Computed values

When SrMoIr in P4/nmm, #129 is calculated with HSE12s, the computed E_g is 0.00 eV.

When AgBiOSe in P4/nmm, #129 is calculated with SCAN, the computed E_g is 0.65 eV. Measurements on it find a band gap of 0.95 eV (powder, diffuse reflectance).